Calculated properties

formula  space group  case  functional  remark  result  expt.
L12 YPt3  Pm-3m  -  AM05  -  electronic DOS in a window of about ±0.2 eV centered on the Fermi energy 0.683 states/eV per atom; average band velocity magnitude at EF 4.153 10⁵ m/s  -
ordered GaP0.4As0.4Sb0.2  No. 160  -0.8% biaxial strain in the (10-10) plane  PET-MAD-S 1.6+D3(BJ) (machine-learned potential)  -  atomic volume 22.3 Å³ per atom  -
TaPtSi4  No. 38  -  DFT (r2SCAN)  -  electronic DOS in a window of about ±0.2 eV centered on the Fermi energy 0.411 states/eV per atom  -
TaWC2  P3m1  -  DFT (r2SCAN)  -  electronic DOS in a window of about ±0.2 eV centered on the Fermi energy 0.554 states/eV per atom; average band velocity magnitude at EF 3.854 10⁵ m/s  -
scandium oxide  No. 167  at 15 GPa  DFT (PBEsol)  -  calculated smallest direct gap 4.474 eV  Sc2O3 (Ia-3) at ambient pressure: band gap = 5.7 eV
tungsten  No. 229  -0.75% biaxial strain in the (110) plane  PW91  -  electronic DOS in a window of about ±0.2 eV centered on the Fermi energy 0.474 states/eV per atom; average band velocity magnitude at EF 8.127 10⁵ m/s; strain energy per atom 2.975 meV atom⁻¹; average in-plane stress (σxx + σyy)/2 (tensile > 0) -3.937 GPa  -
β-tridymite SiO2  P63/mmc  +0.8% uniaxial strain along [0001]  PET-OMAD-S (machine-learned potential)  without LO-TO splitting  highest-frequency Γ mode without LO–TO splitting 1221 cm^-1  unstrained SiO2 (P42/mnm): highest zone-centre phonon = 966.2 cm⁻¹ (Raman)
fcc iridium  -  -  DFT (LDA)  -  bulk modulus B0 402 GPa  bulk modulus = 358 GPa (fcc)
YNbO4  P-4m2  -  DFT (PBEsol)  -  harmonic average of the effective mass of holes over crystal directions 1.365 m_e  -
AlBN2  No. 187  at 1.5 GPa  PBE+D3(BJ)  -  CBM effective mass 0.65 m_e  -
M-yttrium tantalate  -  -  DFT (r2SCAN)  -  theoretical density 7.513 g cm⁻³; mean nearest-neighbour distance 1.965 Å; length of lattice vector a 6.997 Å; lattice constant b 10.97 Å; lattice parameter c 5.067 Å; angle between the a and c axes of the conventional cell 130.6 deg  b = 10.931 Å (powder X-ray diffraction, on the paper's own axes); YTaO4 (phase not stated): density = 7.5 g/cm³ (Nb-activated phosphor)
ordered ZnS0.5Se0.5  No. 160  -  DFT (LDA)  -  calculated smallest direct gap 1.411 eV  -
GeTaVS6  -  ultrathin sheet, +6% uniaxial strain in its plane, at right angles to a shortest lattice vector  DFT (PBE)  -  EA 5.57 eV  -
zinc-blende InSb  F-43m  -0.8% uniaxial strain along [111]  CHGNet 0.3.0+D3(BJ) (machine-learned potential)  -  strain energy per atom -0.031 meV atom⁻¹; uniaxial normal stress (compression negative) 0.035 GPa  -
VCo3  I4/mmm  -  DFT (PBEsol)  -  electronic DOS in a window of about ±0.2 eV centered on the Fermi energy 1.134 states/eV per atom; average band velocity magnitude at EF 2.346 10⁵ m/s; degree of spin polarisation around EF -21.12 %; maximum site-projected spin moment 0.931 μ_B  -
Cu2NiTe3  No. 187  -  SevenNet-0 (machine-learned potential)  -  atomic volume 24.8 Å³ per atom  -
MoS2  -  sheet  DFT (LDA)  -  calculated smallest direct gap 1.868 eV  -
NdAlGe  I41md  -  WC  -  calculated Eg 0.00 eV  -
NaCuVO4  Cmcm  -  DFT (PBEsol)  -  degree of spin polarisation around EF -60.02 %; maximum site-projected spin moment 0.603 μ_B  -
ordered Sn0.5Si0.5O2  No. 65  +1% biaxial strain in the (001) plane  PET-OMAD-S (machine-learned potential)  -  atomic volume 10.1 Å³ per atom  -
ThCdSe3  No. 63  -  SevenNet-l3i5 (machine-learned potential)  -  atomic volume 26.4 Å³ per atom  -
IrCo3  No. 36  +1.6% biaxial strain in the (001) plane, other dimensions held  DFT (PBE)  -  mean nearest-neighbour distance 2.559 Å; smallest first-neighbour distance of cobalt 2.557 Å; distance from Co to its farthest first-shell neighbor 2.648 Å  -
LaGe2TaO8  I-4m2  -  DFT (PBEsol)  -  formation energy -2.39 eV atom⁻¹  -
Ti2VMoS8  P3m1  -  PBE+D3(BJ)  -  magnetic moment 0.07 μ_B/atom  -
mercury thiogallate  No. 40  -  rSCAN  doubtful: it includes the strain energy of another functional's geometry  formation energy -0.65 eV atom⁻¹  -
Pb3HfSn2O9  No. 123  at 10 GPa  DFT (PBE)  -  calculated smallest direct gap 2.759 eV  -
ordered BaTi0.5Hf0.5O3  No. 225  -  DFT (PBEsol)  -  calculated smallest direct gap 2.381 eV  -
tetragonal BaFe2As2  I4/mmm  +1.6% uniaxial strain along [001]  r²SCAN+SOC  -  electronic DOS in a window of about ±0.2 eV centered on the Fermi energy 0.615 states/eV per atom  -
InPbS  No. 166  at 2 GPa  rev-vdW-DF2  -  atomic volume 27.5 Å³ per atom  -
ordered Mg0.5Cd0.5SnO3  No. 8  -3% uniaxial strain along [100]  DFT (PBE)  -  CBM effective mass 0.23 m_e  -
GdFe4Ge2  No. 58  -  PBE+U  -  magnetic moment 0.17 μ_B/atom  -
Ta2NbSi6  No. 21  +2% biaxial strain in the (001) plane, other dimensions held  DFT (PBEsol)  -  strain energy per atom 15.43 meV atom⁻¹; average in-plane stress (σxx + σyy)/2 (tensile > 0) 8.348 GPa  -